At the HSE06@PBE level, a sheet of As2S3 [P21/c] (1 layer) shows a CBM depth below vacuum of 3.47 eV.
At the PBE level, a (11-20) slab of germanium monosulfide (GeS) [R3m] (7.5 Å thick film) shows a CBM depth below vacuum of 3.90 eV. As measured, GeS (Pnma) has an electron affinity of 4.11 eV (photoemission ionisation energy minus band gap).
According to rVV10, an atomically thin sheet of NbSnS3Se [Cm] (2L) has a CBM depth below vacuum of 5.67 eV.
According to PBEsol, the wurtzite gallium antimonide (11-20) surface (8.6 Å thick film) has a CBM depth below vacuum of 3.91 eV. When GaSb (F-43m) is measured, the electron affinity is 4.06 eV (approximate value).
At the LDA level, the ordered Sc0.5In0.5N (11-20) surface [P3m1] (3.5 Å thick film) shows a CBM depth below vacuum of 2.93 eV.
According to LDA, a (100) slab of hafnium oxide (HfO2) [P4_2/nmc] (5.3 Å thick film) has a CBM depth below vacuum of 2.38 eV. Experimentally, HfO2 (phase not stated) has an electron affinity of 2.7 eV.
At the PBE level, the KNaSe (110) surface [F-43m] (12.9 Å thick film) shows a CBM depth below vacuum of 2.10 eV.
According to r2SCAN, the YScN2 (100) surface [P4/nmm] (8.4 Å thick film) has a CBM depth below vacuum of 2.57 eV.
According to r2SCAN+rVV10, the ordered InAs0.5P0.5 (11-20) surface [P3m1] (8.4 Å thick film) has a CBM depth below vacuum of 3.90 eV.
According to r2SCAN+rVV10, an atomically thin sheet of GeSb2SeTe3 [R3m] (1-layer) (remark: doubtful) has a CBM depth below vacuum of 4.07 eV.
At the PBE level, an atomically thin sheet of WSeTe shows a CBM depth below vacuum of 3.30 eV.
According to PBEsol, the In3As2Sb (11-20) surface [P3m1] (8.8 Å thick film) has a CBM depth below vacuum of 4.03 eV.